When Ba3Zr2TiO9 (P-3m1) is calculated with DFT-r2SCAN (remark: doubtful: it includes the strain energy of another functional's geometry), the formation energy per atom is -3.58 eV per atom.
When a (010) slab of delta-dinickel silicide (thickness t = 7.4 Å) is calculated with DFT-PBE, the average DOS within approximately ±0.2 eV of the Fermi level is 0.570 states/eV per atom.
When tellurium incorporated on the sulfur sublattice (site 2 of 3) in Ti6SeS5 (No. 187) (20% Te doping) is calculated with DFT-r2SCAN (remark: doubtful: the average over energy may be far from the value at the Fermi level itself, and can even change the other way), the average DOS within approximately ±0.4 eV of the Fermi level is 0.593 states/eV per atom.
When the (110) surface of beta1-NiZn (P4/mmm) (7.5 Å film) is calculated with DFT-PBEsol, the workfunction is 4.61 eV.
We ran DFT-PBEsol on ordered Sn0.5Si0.5O2 (No. 20) and found that its lattice parameter a is 7.191 Å, its unit cell dimension b is 7.214 Å, its cell length c is 7.469 Å, its ρ is 3.613 g/cm³ and its average nearest-neighbor distance is 1.693 Å.
When the (100) surface of Mg2CdHg2S5 (I-4m2) (8.2 Å film) is calculated with SevenNet-l3i5+D3(BJ) (machine-learned potential) (remark: doubtful: the cells may differ in a second way, such as a distortion that only some of them made, so their differences needn't come from the stated change), the γ_surf is 0.54 J m⁻².
We ran DFT-r2SCAN on a neutral magnesium monovacancy in ordered Mg0.5Cd0.5Se (No. 156) (36-atom cell, μi = μi(pure element)) and found that its defect formation energy is 5.56 eV.
We ran SevenNet-0 (machine-learned potential) on neutral antisite sodium on the lutetium sublattice in LuCaNa3Se4 (No. 215) (36-atom cell, μi = μi(pure element)) and found that its defect formation energy is 2.74 eV.
We ran PET-OMat-S (machine-learned potential) on germanium incorporated on the silicon sublattice in MgSiTe3 (No. 160) (site fraction 1/7) (remark: doubtful: it includes the strain energy of another functional's geometry) and found that its substitution energy E_sub is -0.19 eV.
When neutral oxygen at an interstitial site in ordered Hf0.5Ti0.5B (No. 11) (32-atom cell, μi = μi(pure element)) is calculated with SevenNet-l3i5 (machine-learned potential), the defect formation energy is -2.95 eV.
We ran DFT-PBEsol on arsenic incorporated on the phosphorus sublattice in niobium monophosphide (No. 109) (site fraction 1/18) and found that its substitution energy E_sub is 0.79 eV.
We ran DFT-PBEsol on HfBa4O6 (No. 167) and found that its formation energy per atom is -2.95 eV per atom.
We ran PBE+D3(BJ) on Zr substituting for Ti (site 1 of 2) in LiTi3S6 (P-3m1) (1 in 12) and found that its average DOS within approximately ±0.4 eV of the Fermi level is 0.349 states/eV per atom.
When AlIn2ScO6 (No. 146) is calculated with DFT-PBEsol, the formation energy per atom is -2.48 eV per atom.
When ferroelectric lithium metaniobate (No. 161) is calculated with PET-OMat-S (machine-learned potential), the V/N is 11.1 Å^3/atom. Measurements on it find a volume of 10.63 Å³/atom (293 K, diffraction).
When Al4Co6TiTa (No. 25) is calculated with DFT-PBE, the ρ is 7.645 g/cm³, the average nearest-neighbor distance is 2.521 Å, the lattice parameter a is 2.948 Å, the unit cell dimension b is 5.821 Å, the cell length c is 8.739 Å and the avg. distance from Ti to its 8 NNs is 2.519 Å.
We ran DFT-PBE on GeSiO4 (Pmmm) and found that its electron effective mass m* is 0.33 m₀.
We ran DFT-PBEsol on PbRuO4 (P-421m) and found that its V/N is 12.4 Å^3/atom.
When ordered In0.25Ga0.75P0.25Sb0.75 (No. 8) is calculated with DFT-PBE (remark: doubtful: it includes the strain energy of another functional's geometry), the formation energy per atom is -0.13 eV per atom.
We ran DFT (LDA) on a (010) slab of NiPdSi2 (No. 11) (thickness t = 6.7 Å) and found that its average nearest-neighbor distance is 2.251 Å, its film thickness (nucleus to nucleus) is 4.918 Å and its closest atom–atom distance is 2.179 Å.
When Fe3Co3PdPt2Ni3 (Pm) is calculated with DFT-PBEsol, the net spin moment is 1.32 Bohr magnetons per atom.
When a neutral In interstitial in In2AsSb (P3m1) (36-atom cell, from the pure elements) is calculated with DFT-r2SCAN (remark: doubtful), the defect formation energy is 1.50 eV.
We ran PET-OMAD-S (machine-learned potential) on a (11-20) slab of AlGaNAs (No. 156) (thickness t = 5.4 Å) and found that its γ_surf is 0.46 J m⁻².
We ran PBE0@PBE on the (11-20) surface of ZrSiC2 (P63mc) (8.2 Å film) and found that its calculated band gap is 2.33 eV.
When a neutral aluminum monovacancy in lithium aluminium oxide (No. 92) (32-atom supercell) is calculated with PBE+D3(BJ), the net spin magnetisation per cell is 3 Bohr magnetons and the largest local magnetic moment (spin contribution) is 0.697 Bohr magnetons.
We ran DFT-PBE on a (010) slab of ordered Si0.5Ge0.5 (No. 44) (hydrogen-terminated film, 19.4 Å thick) and found that its IP is 4.29 eV.
We ran DFT (LDA) on a neutral Cd vacancy in MgCdTe2 (P3m1) (36-atom cell, from the pure elements) and found that its defect formation energy is 2.77 eV.
When the (100) surface of B11 TiAg (P4/nmm) (8.6 Å film) is calculated with DFT-PBEsol, the workfunction is 3.72 eV.
We ran DFT-r2SCAN on a (010) slab of Ti2CN (No. 12) (thickness t = 7.5 Å) and found that its average DOS within approximately ±0.2 eV of the Fermi level is 0.342 states/eV per atom.
We ran r²SCAN+rVV10 on 2H-WSSe (No. 186) and found that its electron effective mass m* is 0.51 m₀.
We ran DFT-HSE06 on β-Si3N4 (P63/m) and found that its calculated band gap is 5.70 eV. When Si3N4 (amorphous) is measured, the band gap is 5.0 eV (stoichiometric).
When a (100) slab of Mg3H2Cl4 (No. 139) (thickness t = 3.6 Å) is calculated with DFT-PBEsol, the electron affinity χ is 3.10 eV.